Computed values

formula, space group, case, method, remark, result, lab value
Hf3ZrCN3, R3m, +0.5% [0001] uniaxial strain, PBE, -, V/N 12 Å³/atom, -
NbAl, Cmme, on the lattice of WAl, PBEsol, -, D(E) averaged from about 0.2 eV below to about 0.2 eV above EF 0.426 states/eV per atom; average electron speed at the Fermi level 5.619 10⁵ m/s, -
SnSi4C2Ge3, Cm, -, PET-OMat-S (machine-learned potential), without LO-TO splitting, maximum zone-center phonon frequency (no LO-TO splitting) 706 1/cm, -
ordered Ge0.625Si0.375, P3m1, -, PBEsol, doubtful: the gap is so narrow that the bands may be inverted, electron band mass 0.06 m_0, -
SnGe2SiO8, Imm2, at a pressure of 8 GPa, r2SCAN, -, electron band mass 0.30 m_0, -
In2Ga3AlAs6, Cm, -, PBEsol, -, calculated minimum vertical band gap 0.180 eV, -
TiVC2, R-3m, -2% (11-20) biaxial strain, PET-OMAD-S (machine-learned potential), -, V/N 9 Å³/atom, -
In2S3 (indium sulfide), R-3m, -0.75% (0001) biaxial strain, PBE+D3(BJ), without LO-TO splitting, maximum zone-center phonon frequency (no LO-TO splitting) 293 1/cm, "unstrained In2S3 (tetragonal defect spinel, I41/amd): highest zone-centre phonon = 367 cm⁻¹ (Raman scattering)"